{"formula": "GeI2", "sg": "P63mc", "xc": "LDA", "calculated lowest direct band-gap energy E_dir [eV]": 1.865, "experimental value": "GeI2 (P-3m1): band gap 2.59 eV (optical measurement)"}
{"formula": "C2ZnN2Te2", "sg": "C2/m", "case": "at a pressure of 0.5 GPa", "xc": "LDA+U", "calculated lowest direct band-gap energy E_dir [eV]": 1.368}
{"formula": "GaBAs2", "sg": "Cm", "case": "using the AlBAs2 cell parameters", "xc": "PBEsol", "calculated lowest direct band-gap energy E_dir [eV]": 0.246}
{"formula": "Zn3HgSSe3", "sg": "Cm", "case": "(001)-plane biaxial strain: +2.4%, cell clamped out of plane", "xc": "r²SCAN", "calculated lowest direct band-gap energy E_dir [eV]": 0.909}